First-principles data

CsSbSe₂ (space group No. 14) | revPBE+D3 | lattice parameter a 7.605 Å | b 10.132 Å | lattice constant c 7.491 Å | lattice parameter β 102.80 deg
orthorhombic dinickel silicide | DFT-PBEsol | lattice parameter a 4.923 Å | b 3.703 Å | lattice constant c 7.004 Å; vs lab value: a = 4.99, b = 3.72, c = 7.03 Å (diffraction, on the paper's own axes)
TiAu2 (space group I4/mmm) | rev-vdW-DF2 | lattice parameter a 3.440 Å | lattice constant c 8.549 Å; vs lab value: a = 3.419 Å
Na₂Be₄(B₂O₅)(BO₃)₂ (space group No. 1) | MS2 | lattice parameter a 8.824 Å | b 12.724 Å | lattice constant c 15.205 Å | angle between the b and c axes 89.99 deg | lattice parameter β 89.98 deg | angle between the a and b axes 69.63 deg
Cs₂PdSe₈ (space group No. 142) | vdW-DF-cx | lattice parameter a 14.894 Å | lattice constant c 12.732 Å
Bi₂Hg₃S₂Cl₈ (space group No. 12) | RPBE (remark: it relaxed far from the starting structure) | lattice parameter a 13.494 Å | b 7.938 Å | lattice constant c 10.327 Å | lattice parameter β 107.87 deg; vs lab value: a = 12.938, b = 7.383, c = 9.261 Å (on the paper's own axes)
rock-salt magnesium monosulfide (space group No. 225) | r²SCAN+rVV10 | lattice parameter a 5.190 Å; vs lab value: a = 5.2 Å (cubic, 298 K)
Cs2TeI6 (space group Fm-3m) | MS2 | lattice parameter a 11.874 Å; vs lab value: a = 11.691 Å (single crystal, 293 K, single-crystal X-ray diffraction)
rock-salt strontium monotelluride (space group No. 225) | DFT (LDA) | lattice parameter a 6.528 Å; vs lab value: a = 6.659 Å (powder, X-ray diffraction)
CaZn₂ (space group No. 74) | AM05 | lattice parameter a 4.512 Å | b 7.262 Å | lattice constant c 7.407 Å; vs lab value: a = 4.591, b = 7.337, c = 7.667 Å (on the paper's own axes)
Ti₂InC (space group No. 194) | vdW-DF2 | lattice parameter a 3.211 Å | lattice constant c 14.411 Å; vs lab value: a = 3.133, c = 14.1 Å (211 MAX phase, hexagonal, powder, 300 K, synchrotron XRD)
CsCl-type LuPd | PBE+D3 | lattice parameter a 3.400 Å; vs lab value: a = 3.422 Å (diffraction)